Compound  Symmetry  Case  Functional  Remark  Result  measured
Y3In3Bi2O14  C2  -  r2SCAN meta-GGA  -  volume per atom 13.4 Å³/atom  -
trigonal NiAuAl₂  P3m1  -  r2SCAN meta-GGA  -  formation enthalpy -0.13 eV atom⁻¹  -
rhombohedral AgAlSe₂  R3̄m  -  DFT (PBEsol)  -  frequency of the lowest Γ-point optical mode (negative values denote imaginary frequencies) 58.45 1/cm  -
tetragonal Nb₂Pt₃  I4/mmm  -  PET-OMat-S (machine-learned potential)  -  formation enthalpy -0.59 eV atom⁻¹  -
tetragonal SrPdP  I4₁md  ε_[100] = -0.5%, uniaxial  DFT (PBEsol)  -  frequency of the lowest Γ-point optical mode (negative values denote imaginary frequencies) 103.1 1/cm  -
tetragonal Hf₈AlPb₃  P422  -  HSE06 hybrid DFT  -  volume per atom 22.6 Å³/atom  -
rhombohedral Ba₂AgO₂F  R3̄m  -  TASK  doubtful  harmonic mean of the directional hole effective masses 4.119 m_e  -
cubic V₆RhSi  Pm3̄  -  r2SCAN meta-GGA  doubtful  λ_ep 1.217; mean free path of electrons at 300 K 1.230 nm  -
V3Cr  Immm  -  DFT (PBEsol)  -  volume per atom 12.4 Å³/atom  -
trigonal Pd₉CdIn₂  P3̄m1  -  r²SCAN+rVV10  -  volume per atom 15.7 Å³/atom  -
cubic SrYAl₄  F4̄3m  -  DFT-LDA  -  incompressibility 71 GPa  -
Cu2Al2Se3S  C2  -  HSE06 hybrid DFT  -  average distance from Se to its 4 nearest neighbors 2.425 Å; average distance from S to its 4 nearest neighbors 2.300 Å  -
cubic MgTiRhGa  F4̄3m  -  RPA@r²SCAN  -  formation enthalpy -0.53 eV atom⁻¹  -
triclinic As₄S₃O  P1  (001) plane strained biaxially by +3%  HSE06+D3(BJ)  -  calculated bandgap energy 0.64 eV  -
tetragonal Sr₂CaRuO₆  I4/m  -  SevenNet-l3i5 (machine-learned potential)  -  volume per atom 14.1 Å³/atom  -
KLaGe2O6  Imm2  -  r²SCAN+D3(BJ)  -  calculated E_g^dir 1.168 eV  -
rhombohedral Ga₄BP₄Sb  R3m  external pressure of 3 GPa  r2SCAN meta-GGA  -  frequency of the lowest Γ-point optical mode (negative values denote imaginary frequencies) 40.71 1/cm  -
herzenbergite (SnS)  -  external pressure of 3 GPa  r2SCAN meta-GGA  -  volume per atom 23.4 Å³/atom  SnS (Pnma) at ambient pressure: volume = 24.31 Å³/atom (diffraction)
La2SSeH2  P-3m1  -  HSE06 hybrid DFT  -  volume per atom 18.7 Å³/atom  -
cubic BeTe  F4̄3m  -  DFT-LDA  -  calculated E_g^dir 3.573 eV  smallest direct gap = 4.1 eV (298 K)
tetragonal Zn₂GaPN₄  I4̄  -  M06-SX  -  calculated E_g^dir 4.804 eV  -
orthorhombic Ta₃Pt₄Cu  Pmmm  lattice fixed to that of Ta₃Ru₄Cu  DFT (PBEsol)  without LO-TO splitting  top zone-centre optical mode 255 1/cm  -
monoclinic ScCuAl₂  C2/m  -  r2SCAN meta-GGA  -  unit-cell parameter a 5.658 Å; unit-cell edge length b 5.663 Å; cell parameter along the c axis 4.027 Å; density ρ 4.182 g/cc; average nearest-neighbor distance 2.829 Å; average distance from Sc to its 12 nearest neighbors 2.836 Å  -
tetragonal Rb₂SnCl₄Br₂  I4/mmm  -  r2SCAN meta-GGA  -  formation enthalpy -1.68 eV atom⁻¹  -
cubic Te  Pm3̄m  external pressure of 4.5 GPa  DFT-LDA  -  volume per atom 29.4 Å³/atom  Te (P3121) at ambient pressure: volume = 34.00 Å³/atom (diffraction)
orthorhombic Lu₂S₂Te  Immm  -  AK13  -  harmonic mean of the directional hole effective masses 0.436 m_e  -
ZrPtGa  P63/mmc  -0.75% uniaxial strain along [11-20]  DFT (PBEsol)  -  frequency of the lowest Γ-point optical mode (negative values denote imaginary frequencies) 56.64 1/cm  -
monoclinic ScO₂  C2/m  +3% axial strain along [100] at fixed cross-section  r2SCAN meta-GGA  -  E_strain 10.27 meV per atom; uniaxial stress σ (positive in tension) 10.15 GPa  -
Nb4CuAgAl6  C2/m  -  r2SCAN meta-GGA  -  frequency of the lowest Γ-point optical mode (negative values denote imaginary frequencies) 93.13 1/cm  -
hexagonal SrZnAg  P6̄m2  -  rSCAN  doubtful: it includes the strain energy of another functional's geometry  formation enthalpy -0.26 eV atom⁻¹  -
SrSiO3  Pm-3m  -2.4% uniaxial strain along [110]  r2SCAN meta-GGA  -  frequency of the lowest Γ-point optical mode (negative values denote imaginary frequencies) 247.8 1/cm; lattice thermal conductivity at 300 K, averaged over x, y and z 17.12 W/(m K); orientation-averaged phonon thermal conductivity at 300 K for isotopically pure material 17.23 W/(m K)  -
tetragonal Sr₂CaAl  P4mm  -  DFT (PBEsol)  -  second-order elastic constant C13 15.44 GPa; second-order elastic constant C33 26.88 GPa; second-order elastic constant C44 14.32 GPa; ħω_p (directional average) 3.245 eV; ab-plane unscreened plasma frequency 3.206 eV; Drude ħω_p (c-axis component) 3.322 eV  -